Calculated properties

1. CdHg3S4 (R3m), +0.8% uniaxial strain along [1-100]: PET-OMAD-S+D3(BJ) (machine-learned potential) energy relative to the unstrained cell 0.211 meV/atom, uniaxial stress, positive in tension 0.330 GPa
2. C₁₈H₈B₂N₄O₄ (P-1, triclinic), at 1 GPa: optB86b-vdW (remark: doubtful) mean electron effective mass 2.31 electron masses
3. PtSnTe₆Zr (Cm, monoclinic), constrained to the TiSnPtTe₆ lattice: r2SCAN mean distance to the nearest neighbour 2.793 Å, mean distance from the Zr site to its 6 nearest neighbours 2.915 Å
4. MoPd5Si4 (P4/mmm): MS-B86bl density of states within about 0.2 eV of the Fermi level 0.447 states/eV per atom
5. PtS₈Sn₂Zr (P3m1, trigonal): r²SCAN+rVV10 hole mass (harmonic mean over directions) 2.202 m_e
6. I2Br (C2), -1% uniaxial strain along [100]: PBEsol+D3(BJ) (remark: doubtful) hole mass (harmonic mean over directions) 0.967 m_e
7. AuIr₅ (Cmmm, orthorhombic): AM05 density of states within about 0.2 eV of the Fermi level 1.303 states/eV per atom
8. HgPb₄Se₅ (R-3m, rhombohedral): HSE06 calculated smallest direct gap 0.842 eV
9. Y2MnZrS6 (R3), spins parallel: PBEsol+SOC largest spin moment on one atom 4.156 μB, largest orbital moment on one atom, in size 0.004 μB
10. S₃Sb₄Se₂Te (P3m1, trigonal), +0.75% uniaxial deformation along [1-100]: HSE06+D3 calculated smallest direct gap 0.770 eV, energy relative to the unstrained cell 0.293 meV/atom, uniaxial stress, positive in tension 0.487 GPa
11. Ge₄SSeTe₂ (C2/m, monoclinic): PBEsol volume 23 Å³ per atom
12. Ir₃Ti₅ (Im-3m, cubic): mBEEF formation energy -0.8 eV per atom
13. Ca2ScNbO6 (Fm-3m): DD-PBE0 calculated smallest direct gap 4.618 eV
14. Cu2HfTe3 (C2/m), -2.4% uniaxial strain along [100]: BEEF-vdW volume 25 Å³ per atom [experiment: unstrained Cu2HfTe3 (C2/m): volume = 24.42 Å³/atom (diffraction)]
15. C₃Si₄Sn₇ (R3m, rhombohedral): PBEsol density of states within about 0.4 eV of the Fermi level 0.301 states/eV per atom
16. MgTi2C (R-3m), +5.4% shear strain between [11-20] and [0001]: revTPSS density of states within about 0.2 eV of the Fermi level 0.468 states/eV per atom, mean Fermi velocity 2.964 10⁵ m/s
17. Zn2SnSiO6 (R3): r2SCAN calculated smallest direct gap 2.867 eV
18. B₂NP (Amm2, orthorhombic): rev-vdW-DF2 (remark: doubtful: the gap is so narrow that the bands may be inverted) hole mass (harmonic mean over directions) 0.547 m_e
19. AlGaIn₂S₄ (C2, monoclinic), at 4 GPa: PBEsol lattice constant a 9.473 Å, lattice constant b 7.390 Å, lattice constant c 5.925 Å, density 4.666 g/cm³, mean distance to the nearest neighbour 2.441 Å, shortest distance from Al to its first shell of neighbours 2.264 Å
20. As₂Mg₂Zn (Ibam, orthorhombic), +1.5% uniaxial deformation along [001]: PET-OMAD-S (machine-learned potential) volume 20 Å³ per atom
21. TiPt2Se3Te3 (P3m1), on the lattice of HfPt2Se3Te3: rev-vdW-DF2 density of states within about 0.2 eV of the Fermi level 0.339 states/eV per atom
22. La₂MnO₄ (I4/mmm, tetragonal): MACE-MPA-0 (machine-learned potential) volume 14 Å³ per atom
23. AuNaSe (P6₃/mmc, hexagonal), constrained to the NaAuTe lattice: HSE06 calculated band gap 0.0 eV
24. BaCu₂F₂Se₂Yb (P4mm, tetragonal): PBEsol (remark: doubtful: the pseudopotential, basis or grid may have caused an error) onset of strong absorption (10 per μm) 2.766 eV
25. Co₂Mn₄SiSn (P-4m2, tetragonal): PBEsol (remark: doubtful) net magnetic moment 0.7 μB per atom
26. Al₂Au₃GaZn₃Zr₃ (P-1, triclinic): PBEsol volume 17 Å³ per atom
27. Tl2Ni3Se4 (Fmmm): BEEF-vdW (remark: doubtful: the gap is so narrow that the bands may be crossed or inverted) calculated band gap 0.1 eV
28. O₉Pb₃TaTi₂ (P-3m1, trigonal): MACE-MPA-0 (machine-learned potential) shear modulus (Hill average) 73.15 GPa, Young's modulus (Hill average) 190.3 GPa, elastic constant C11 260.3 GPa, elastic constant C12 110.3 GPa, elastic constant C13 106.7 GPa, elastic constant C33 267.4 GPa
29. Ba₂S₃Sr (P-3m1, trigonal): r²SCAN50 calculated band gap 5.6 eV
30. Hg₃Mg₄S₃Te₄ (R3m, rhombohedral): PET-OMat-S (machine-learned potential) formation energy -0.7 eV per atom
31. HfS₈TaTiV (P2/m, monoclinic): HSE06+D3(BJ) largest spin moment on one atom 1.815 μB
32. AgNi₂S₄V (P-42m, tetragonal): MACE-MPA-0 (machine-learned potential) lowest optical phonon at the zone centre (negative if imaginary) 46.43 cm⁻¹